With r2SCAN meta-GGA, we obtain for CrNiPd6 [P4/mmm] (remark: not the ground state; doubtful: the run may have ended in a false, metastable or unconverged electronic or spin state) a magnetic moment of 0.63 μ_B/atom.

With EAM (force field), we obtain for Au8Ag [I4/mmm] an atomic volume of 16.9 Å³/atom.

With HSE06 hybrid DFT, we obtain for CoPSe [P21/c] (under biaxial strain of +2.4% in the (100) plane) a maximum distance from Co to its first-shell neighbors of 2.434 Å and a strain perpendicular to the (100) plane of -0.707 %.

With N12, we obtain for CaCoP2Rh [I-4m2] (under biaxial strain of +1.5% in the (100) plane, other dimensions fixed) (remark: doubtful: the average over energy may be far from the value at the Fermi level itself, and can even change the other way) an electronic DOS in a window of about ±0.2 eV centered on the Fermi energy of 0.631 states/eV per atom.

With DFT (PBEsol), we obtain for Cd3HfRh8 [P3m1] a ΔE_f of -0.18 eV/atom.

With r2SCAN meta-GGA, we obtain for BaCaPt [P4/nmm] a K_0 of 36 GPa.

Calculations on TaNb4Ru5 [P2/m] (+2.4% uniaxial strain along [001], other dimensions held) with PET-OMat-S (machine-learned potential) yield an energy difference ΔE with respect to the unstrained lattice of 9.216 meV/atom and a σ (uniaxial, tension positive) of 7.476 GPa.

With r2SCAN meta-GGA, we obtain for cubic CaSiO3 perovskite [Pm-3m] an effective mass of electrons of 0.38 m_e.

With DFT (PBEsol), we obtain for Sn6SSeTe4 [Cm] (on the lattice of Zn6SSeTe4) an electronic DOS in a window of about ±0.4 eV centered on the Fermi energy of 0.366 states/eV per atom.

With r2SCAN meta-GGA, we obtain for AuBiSn [P-43m] a length of lattice vector a of 6.881 Å, a density of 10.70 g/cc and an avg. NN distance r_NN of 2.915 Å.

Calculations on MoS5TeW2 [P3m1] with sX-LDA yield a theoretical lowest direct band-gap energy E_dir of 1.139 eV.

With DFT-LDA, we obtain for CdLi2Si [Fm-3m] (remark: without LO-TO splitting) a highest optical phonon frequency at Γ of 391 cm-1.

Calculations on As4Ba3Bi [Immm] (uniaxial strain ∥ [001]: +0.75%) with HISS yield a theoretical E_gap of 0.00 eV.

Calculations on CoMn2Pd3Pt2 [Amm2] with DFT (PBEsol) yield an electronic DOS in a window of about ±0.2 eV centered on the Fermi energy of 1.084 states/eV per atom, a spin polarisation in the vicinity of the Fermi level of -8.21 % and a highest spin moment of any atom of 3.624 Bohr magnetons.

With DFT (PBEsol), we obtain for HgIrLi2 [I4/mmm] an atomic volume of 14.6 Å³/atom.

With HSE06 hybrid DFT, we obtain for BeP2 [P21/c] (+0.5% biaxial strain in the (010) plane) an atomic volume of 16.2 Å³/atom.

Calculations on Ag2MgPd5 [I4/mmm] with PET-MAD-S 1.6 (machine-learned potential) yield an atomic volume of 15.6 Å³/atom.

Calculations on Ta5WMo6 [Immm] with r²SCAN+rVV10 yield a ΔE_f of -0.19 eV/atom.

With rev-vdW-DF2, we obtain for Bi4Te3 [R-3m] a ΔE_f of -0.16 eV/atom.

With r2SCAN meta-GGA, we obtain for cubic KO3Ta (under biaxial strain of -1% in the (110) plane) an atomic volume of 12.6 Å³/atom. In experiments on unstrained KO3Ta (Pm-3m), the volume is 12.69 Å³/atom (298 K, diffraction).

With r2SCAN meta-GGA, we obtain for BeSe2Zn [P1] an atomic volume of 19.8 Å³/atom.

Calculations on MnFe8Pt2Pd [Amm2] (+6.75% shear strain between [001] and [010]) with HSE06 hybrid DFT (remark: not the ground state) yield a theoretical E_gap of 0.00 eV.

With r2SCAN meta-GGA, we obtain for Au5Nb [Cmmm] (under biaxial strain of +2% in the (001) plane, other dimensions fixed) an avg. NN distance r_NN of 2.827 Å, a shortest Nb nearest-neighbour distance of 2.827 Å and a maximum distance from Nb to its first-shell neighbors of 3.011 Å.

Calculations on delafossite LaCuO2 [R-3m] (+3% biaxial strain in the (11-20) plane, other dimensions held) with DFT (PBEsol) yield a theoretical lowest direct band-gap energy E_dir of 2.470 eV.

With HSE06 hybrid DFT, we obtain for Al2PtRh [Fm-3m] a theoretical E_gap of 0.00 eV.

Calculations on Hf6RhSn2 [P-62m] with r2SCAN meta-GGA yield a length of lattice vector a of 7.955 Å, a lattice constant c of 3.443 Å, a density of 12.42 g/cc and an avg. NN distance r_NN of 2.833 Å.

Calculations on O7Sc2Ti2 [Fd-3m] with DFT (PBEsol) yield a ΔE_f of -3.29 eV/atom.

Calculations on Pb4Mg2Se5Te [P-3m1] (-1.2% biaxial strain in the (11-20) plane) with HSE06 hybrid DFT yield a theoretical E_gap of 0.72 eV.

With DFT (PBEsol), we obtain for OsFeNi4 [Pmmm] an atomic volume of 11.2 Å³/atom.

Calculations on chalcopyrite As2CdSn (under biaxial strain of -1.5% in the (001) plane) with r2SCAN meta-GGA yield a length of lattice vector a of 6.053 Å, a lattice constant c of 12.24 Å, a density of 5.642 g/cc, an avg. NN distance r_NN of 2.625 Å, a shortest Cd nearest-neighbour distance of 2.643 Å and a maximum distance from Cd to its first-shell neighbors of 2.643 Å. Experimentally, unstrained As2CdSn (I-42d) has a = 6.093 Å. Experimentally, unstrained As2CdSn (chalcopyrite, I-42d) has a density of 5.72 g/cm³.

With PET-OMat-S (machine-learned potential), we obtain for BeMg2SeTe2 [Imm2] (-2.4% biaxial strain in the (010) plane) an atomic volume of 27.0 Å³/atom.

Calculations on As2CsO8Ta [C2/m] with r2SCAN meta-GGA (remark: doubtful: two programs disagree under PBEsol) yield an Im(ñ) at 193 nm of 0.796.